DFT results

| Compound | Space group | System | Method | Remark | Result | expt. |
|---|---|---|---|---|---|---|
| cubic Sn | #221 | - | r2SCAN+rVV10 | - | energy of formation 0.10 eV/atom | Sn (gray, Fd-3m): formation enthalpy -0.5 kcal/mol, or -0.0217 eV/atom (298 K) |
| orthorhombic W3Be4B4 | #71 | - | r2SCAN | - | volume 8.9 Å³/atom | - |
| trigonal EuTiCr3As5 | #156 | - | r2SCAN | - | volume 18.7 Å³/atom | - |
| alpha-Sr2VO4 | I4/mmm | start: r²SCAN | spin-polarised G₀W₀@r2SCAN | - | margin from the conduction edge up to the lowest empty d level by G0W0 from r2SCAN 0.00 eV | - |
| tetragonal Rh2FeAl | #123 | - | r2SCAN | - | energy of formation -0.70 eV/atom | - |
| orthorhombic Au5SbS4 | #57 | - | r2SCAN+rVV10 | - | volume 23.8 Å³/atom | - |
| Ti2Au5As2 | Cmcm | - | r2SCAN+rVV10 | - | density 13.07 g/cm³; energy above competing phases 46 meV/atom; cohesive energy 4.33 eV/atom; states at Fermi level 0.50 per eV per atom | - |
| Cu3Be2O5 | P42/mmc | - | HSE06 | - | mean altermagnetic splitting in HSE06 0.333 eV | - |
| La2CuTiO6 | I-4m2 | - | HSE06 | - | net moment 0.00 μB/atom | - |
| tetragonal CaSc2Rh3 | #123 | - | r2SCAN | - | shear modulus 50 GPa; Young's modulus 130 GPa | - |
| monoclinic NaAgSiF6 | #12 | - | r2SCAN | - | calculated least direct gap 4.22 eV | - |
| hexagonal TaC | #194 | spin-paired calculation | r2SCAN | - | volume 11.3 Å³/atom | TaC (Fm-3m): volume 11.04 Å³/atom (diffraction) |
| tetragonal CaTi2Te5 | #123 | - | r2SCAN | the magnetic order is undecided | net moment 0.28 μB/atom | - |
| orthorhombic CaAgAs | #62 | - | r2SCAN+rVV10 | - | bulk modulus 69 GPa | - |
| cubic Ti3CoN | #221 | double counting: fixed, bands: r2scan, kelvin: 600 | r2SCAN+DMFT at 600 K with a fixed double counting | - | magnetic ions' share of the states at the poorer edge of the gap by DMFT, taken as 0 if there is no gap or a wide band sets it 0.00 % | - |
| orthorhombic VO | #59 | transition: Néel | HSE06 fit to orders, Monte Carlo | - | Néel temperature by the fit to orders in HSE06 790 K | - |
| rhombohedral BaFe4O4(AsO4)2 | #160 | - | r2SCAN+U | - | shear modulus 42 GPa; Young's modulus 113 GPa | - |
| trigonal Sc4MnCo6Si (10-12) | #164 | - | r2SCAN+rVV10 | - | work function 3.42 eV | - |
| monoclinic Ba2CuTaTe5 | #14 | - | r2SCAN | - | density 5.77 g/cm³; energy above competing phases 57 meV/atom; cohesive energy 4.11 eV/atom | - |
| Be2(BO3)F | R32 | - | the RPA on formation and cohesion (on r2SCAN's orbitals) | - | formation energy by the RPA -3.05 eV per atom; cohesive energy by the RPA 5.92 eV per atom | - |
| monoclinic C2SO4F4 (010) | #14 | - | r2SCAN+rVV10 | - | surface energy 0.12 J/m2 | - |
| orthorhombic XeBr2 | #65 | - | r2SCAN+rVV10 | - | net moment 0.00 μB/atom | - |
| TaNb3Be4B4 | Pmm2 | (100) surface | r2SCAN | - | surface energy 3.90 J/m2 | - |
| monoclinic Ge5Se4S | #12 | - | r2SCAN+rVV10 | - | net moment 0.00 μB/atom | - |